Y3InO6 (R-3)
functional: r²SCANh
computed E$_g$^dir: 5.26 eV
theoretical density: 5.51 g/cc
formation energy ΔE$_{cp}$ relative to the most competing phases: 8 meV per atom
experiment: Y1.5In0.5O3 (alloy, Ia-3): band gap = 4.7 eV (film, UV-vis transmission)

MnP-type RhSb
functional: r2SCAN
spin polarization P of the electric current (P < 0 for minority spin): 0.00 %
smallest principal value of the plasma frequency tensor: 3.35 eV
maximum plasma frequency over all directions: 3.84 eV
bulk resistivity times mean free path, ρ$_{0λ}$: 21.2 10⁻¹⁶ Ω m²
product of bulk resistivity and mean free path along the most favourable axis: 19.0 10⁻¹⁶ Ω m²
highest ρλ among the transport axes: 22.8 10⁻¹⁶ Ω m²

Zr2GaN (P63/mmc), dilute S solute
functional: r2SCAN
ΔH$_{sol}$(S on N site): -1.68 eV
solution energy of S on the N site at saturation: 1.46 eV
misfit volume of substitutional sulfur on the nitrogen sublattice: 11.6 Å3

Fe5Ni2 (I4/mmm)
functional: r2SCAN
theoretical density: 8.17 g/cc
formation energy ΔE$_{cp}$ relative to the most competing phases: 35 meV per atom
cohesive energy per atom: 4.70 eV per atom
total DOS at the Fermi energy: 0.64 per eV per atom

Sr$_4$Ta$_2$O$_9$ (P$\bar{3}$c1), compare: structure
functional: LDA
V$_0$ (LDA): 14.54 Å3/atom
E$_f$ (LDA): -3.311 eV per atom

TcZn15Sn16As24N8 (P1)
functional: HSE06
computed E$_{gap}$: 0.00 eV

LaPdHg (P$\bar{6}$2m)
functional: r2SCAN
computed E$_{gap}$: 0.00 eV

MoRe2Se4 (P1)
functional: r²SCAN+rVV10
B$_0$: 58 GPa

(101)-oriented KPtIn$_3$ surface (Pnma)
functional: r2SCAN
remark: on (101), nearest to Pt
energy barrier for H$_2$ dissociation from the molecularly adsorbed state (r²SCAN): 0.55 eV
r2SCAN activation energy for H$_2$ dissociation from the gas phase: 0.476 eV
r2SCAN transition-state energy for H$_2$ dissociation: 0.48 eV

wurtzite MgTe
functional: r²SCAN+rVV10
donor level depth E$_C$ − E$_D$ (hydrogenic model): 54.6 meV
orbit radius of a donor electron in the hydrogenic model: 18.3 angstrom
ε$_{static}$ (point-charge screening): 7.2

(011)-oriented orthorhombic InVO$_4$ surface
functional: r²SCAN+U
ionisation energy: 7.91 eV

breyite (CaSiO$_3$)
functional: r2SCAN
mean atomic volume: 12.5 Å3/atom
experiment: volume = 12.56 Å³/atom (diffraction)

NaLi$_6$Sn$_2$ (Pnnm)
functional: r²SCAN+rVV10
theoretical density: 2.99 g/cc
formation energy ΔE$_{cp}$ relative to the most competing phases: -1 meV per atom
cohesive energy per atom: 2.36 eV per atom
total DOS at the Fermi energy: 0.24 per eV per atom

Ba$_3$SrN$_2$F$_2$ (Cm)
functional: DD-RSH-CAM
computed DD-RSH-CAM band gap: 2.95 eV

Pd$_2$AgAl (P4/mmm)
functional: r2SCAN
modulus of rigidity (G): 52 GPa
Young modulus: 139 GPa

TiWCu (P4/nmm), (103) surface
functional: r2SCAN
surface energy σ: 2.60 J m⁻²

Lu2MnCo2 (Immm)
functional: r2SCAN
modulus of rigidity (G): 39 GPa
Young modulus: 103 GPa

Cs$_2$Hg$_6$S$_7$ (P4$_2$nm)
functional: r²SCAN+rVV10
theoretical density: 6.87 g/cc
formation energy ΔE$_{cp}$ relative to the most competing phases: 5 meV per atom
cohesive energy per atom: 2.38 eV per atom
experiment: density = 6.789 g/cm³ (215 K, X-ray density)

Zn2As2O7 (C2/m)
functional: HSE06
computed E$_{gap}$: 4.16 eV

BaAg7Au8F32 (I422)
functional: PBE0
maximum local moment m$_{max}$: 0.07 Bohr magnetons
μ$_{0M}$: 0.02 T

ScZr$_2$N$_3$ (Immm)
functional: r2SCAN
formation enthalpy: -2.05 eV per atom

MgZr6Pb (P-6m2)
functional: r2SCAN
net magnetization: 0.00 μ_B/atom

baddeleyite-type TaON
functional: r²SCAN+rVV10
formation enthalpy: -2.24 eV per atom

(001)-oriented Ag$_2$CdSiTe$_3$S surface (Cm)
functional: r2SCAN
surface energy σ: 0.24 J m⁻²

AgCdInS3 (Cm)
functional: HSE06
computed E$_g$^dir: 1.26 eV
computed E$_g$^SOC: 1.25 eV

Pt$_2$BiSb (P$\bar{6}$m2)
functional: r2SCAN
formation enthalpy: -0.34 eV per atom

ZrTa3C4 (I4/mmm), dilute O solute
functional: r2SCAN
ΔH$_{sol}$(O on C site): -3.50 eV
solution energy of O on the C site at saturation: 1.18 eV
misfit volume of substitutional oxygen on the carbon sublattice: 1.0 Å3

Ga4GeSb2Se (I-42m)
functional: HSE06+D3
computed E$_g$^dir: 0.82 eV
computed E$_g$^SOC: 0.60 eV
theoretical density: 5.52 g/cc
formation energy ΔE$_{cp}$ relative to the most competing phases: 33 meV per atom

(0001)-oriented Ru$_4$Ir$_3$ surface (R$\bar{3}$m)
functional: r2SCAN
r²SCAN ΔE$_{ads}$(O): -0.61 eV
CO adsorption energy (r2SCAN): -1.95 eV
atomic oxygen adsorption energy minus CO adsorption energy from the r²SCAN meta-GGA: 1.343 eV

(130)-oriented V$_3$GaC surface (Cmcm)
functional: r²SCAN+rVV10
surface energy σ: 2.50 J m⁻²

(20$\bar{1}$)-oriented Hf$_3$NiGe$_3$ surface (C2/m)
functional: the study of adsorption in BEEF-vdW (on RPBE's structures)
BEEF-vdW uncertainty in the adsorption energy of CO: 0.11 eV

Nd$_2$GeS (C2/c), neutral S vacancy, in the sulfur-rich limit
functional: r2SCAN
E$_{form}$: 5.08 eV